beta-sodium azide, +2% uniaxial strain parallel to [11-20] by PBEsol+D3(BJ) (remark: doubtful: the cells may differ in a second way, such as a distortion that only some of them made, so their differences needn't come from the stated change) → theoretical band gap E_g 3.98 eV
Ag (silver) [Fm-3m], -3% biaxial strain in (001), no Poisson relaxation by PBE+D3(BJ) → theoretical band gap E_g 0.00 eV; vs experimental value: unstrained Ag (Fm-3m): band gap 0 eV (a metal, no gap)
La3Cd2Hg [P-3m1] by DFT-PBEsol → theoretical band gap E_g 0.00 eV
GaBP2 [P3m1] by HSE06@PBE → theoretical band gap E_g 1.02 eV